Calculated properties

Within r2SCAN, TaRhGe [F-43m] is found to have a calculated smallest direct gap of 1.801 eV. Within HSE06+D3(BJ), ordered In<sub>0.75</sub>Ga<sub>0.25</sub>Se<sub>0.75</sub>S<sub>0.25</sub> [R3m] (applied [1-100]–[0001] shear of +1.5%) is found to have a calculated smallest direct gap of 1.246 eV, an energy relative to the unstrained cell of 0.230 meV/atom and a shear stress of 0.178 GPa. Within GW (G₀W₀@r2SCAN), scandium phosphate [Cmmm] is found to have a calculated smallest direct gap of 3.555 eV. Within mBJ, ScInCu<sub>2</sub>O<sub>4</sub> [P2/m] is found to have a calculated smallest direct gap of 1.673 eV. Within HSE06, AgAuO<sub>2</sub> [Pmna] is found to have a calculated smallest direct gap of 2.068 eV. When RbH (Fm-3m) is measured, the band gap is 4.91 eV (powder, optical transmission). RbH [Pm-3m] was studied in HSE06, where its calculated smallest direct gap equals 4.271 eV. Within HSE06, ordered SrAuAs<sub>0.75</sub>P<sub>0.25</sub> [Imm2] ((001) in-plane biaxial strain of -1.5%, no out-of-plane cell relaxation) is found to have a calculated smallest direct gap of 0.756 eV, an energy relative to the unstrained cell of 3.211 meV/atom and a mean in-plane stress, positive in tension of -1.358 GPa. Pb2CdI6 [P-31m] was studied in HSE06+D3, where its calculated smallest direct gap equals 3.305 eV. YAgSe2 [P-3m1] was studied in WC, where its calculated smallest direct gap equals 1.413 eV. AlScCs<sub>2</sub>Te<sub>4</sub> [C2] was studied in r2SCAN, where its calculated smallest direct gap equals 2.300 eV. Within LAK, ordered Mg<sub>0.75</sub>Zn<sub>0.25</sub>O [P-6m2] (at a pressure of 3 GPa) is found to have a calculated smallest direct gap of 3.524 eV. ordered Cd<sub>0.75</sub>Zn<sub>0.25</sub>S<sub>0.125</sub>Se<sub>0.875</sub> [P3m1] (+1.5% (0001) biaxial strain) was studied in HISS, where its calculated smallest direct gap equals 2.083 eV, its energy relative to the unstrained cell equals 3.602 meV/atom and its mean in-plane stress, positive in tension equals 1.425 GPa. Within HSE06, Be<sub>4</sub>Se<sub>3</sub>O [P-43m] is found to have a calculated smallest direct gap of 2.578 eV. Within PBEsol, ThLi<sub>2</sub>Rb<sub>2</sub>O<sub>4</sub> [C2/m] (+2.25% (010) biaxial strain) is found to have a calculated smallest direct gap of 3.451 eV. Measurements on In0.5Ga0.5N (alloy, wurtzite, P63mc) find a band gap of 1.75 eV (film, 295 K, optical absorption). ordered In<sub>0.5</sub>Ga<sub>0.5</sub>N [R-3m] was studied in HSE12s, where its calculated smallest direct gap equals 2.031 eV. Ba2ScAsO6 [Fm-3m] was studied in evGW0@r2SCAN, where its calculated smallest direct gap equals 5.580 eV.